Na3WN3 (Cc): calculated and measured properties

Formation energy
- calculated, HSE: -0.443 eV/atom
- calculated, r2SCAN+rVV10: -0.62 eV/atom
- calculated, HSE06+D3: -0.5 eV/atom
- calculated, r²SCAN: -0.609 eV/atom
- calculated, PET-MAD-S 1.6 (machine-learned potential): -0.636 eV/atom
- calculated, GGA-PBE: -0.474 eV/atom
- lab: -358.7 kJ/mol, or -0.5311 eV/atom (formation enthalpy, high-temperature calorimetry)

Volume
- calculated, GGA-PBE: 15.72 Å³/atom
- calculated, r²SCAN: 15.19 Å³/atom
- calculated, HSE: 15.29 Å³/atom
- calculated, HSE06+D3: 14.43 Å³/atom
- calculated, MACE-MPA-0 (machine-learned potential): 15.89 Å³/atom
- calculated, r2SCAN+rVV10: 14.99 Å³/atom
- lab: 15.37 Å³/atom (293 K, diffraction)